DFT results

crystal, symmetry, case, lab value, theory, remark, computed minimum direct band gap [eV]
HfSi3O8, P2/m, -, -, PBE0@PBE, -, 4.454
NaNbO3, R3m, "biaxial ε_∥ = +1.2%, (11-20) plane", "unstrained NaNbO3 (Pbcm): smallest direct gap 4.45 eV (295 K, spectroscopic ellipsometry)", HSE06@PBE, -, 5.201
Zn4Se3Te, Cm, -, -, GGA-PBEsol, -, 1.052
defect chalcopyrite CdGa2Te4, I-4, -1.5% uniaxial strain along [001], -, HSE06@PBE, -, 1.692
AlGa3P4, P-43m, +3% biaxial strain in the (001) plane, -, HSE06@PBE, -, 1.921
K3NbO8, I-42m, "biaxial ε_∥ = +3.6%, (100) plane", -, PBE0@PBE, -, 6.005
GaAlAs2, Cm, -0.8% [100] uniaxial strain, -, TPSS, -, 1.315
Ta3Nb3Br16, Cm, -, -, PBE+D3(BJ), doubtful: the gap is so narrow that the bands may be crossed or inverted, 0.059
ZrSnSi2O8, Immm, -, -, r2SCAN meta-GGA, -, 3.152
MgS, P63mc, -, -, WC, -, 3.304
Zn2CdWO6, Imm2, -, -, HSE06@PBE, -, 3.010
rutile MgF2, P42/mnm, -2.4% biaxial strain in the (001) plane, unstrained MgF2 (P42/mnm): band gap 12.4 eV (reflectance), HSE06 hybrid DFT, -, 9.515
InGa2N3, I-4m2, "[001] axis strained by +2%, remaining dimensions unchanged", -, DFT-LDA, -, 0.579
layered α-LiAlO2, -, "biaxial ε_∥ = -2.4%, (0001) plane", -, GW (G0W0 from PBEsol), -, 9.892
columbite TiO2, -, "biaxial ε_∥ = +3%, (010) plane", "unstrained TiO2 (anatase, I41/amd): smallest direct gap 3.5 eV", GGA-PBE, -, 2.209
Sc3InN4, Cmmm, +1% [001] uniaxial strain, -, GW (G0W0 from PBE), -, 1.682
CsRbPtCl6, F-43m, -, -, HSE06@PBE, -, 3.340
GaAlN2, P3m1, -, -, WC, -, 2.803
InGaAl2N4, P-6m2, at 4 GPa, -, r2SCAN meta-GGA, -, 2.293
Cd5HgSe3Te3, Cm, +1% [100] uniaxial strain, -, r2SCAN meta-GGA, -, 0.284
BiSbSe2Te, -, "sheet, +2% in-plane biaxial strain", -, PW91, -, 1.093
PbBi6Se10, R-3m, -, -, DFT-LDA, doubtful: the gap is so narrow that the bands may be crossed or inverted, 0.105
CdHgS2, P3m1, "biaxial ε_∥ = -1.2%, (10-10) plane", -, HSE06@PBE, -, 1.151
Ca3AsBi, Pm-3m, -, -, HSEsol, -, 0.356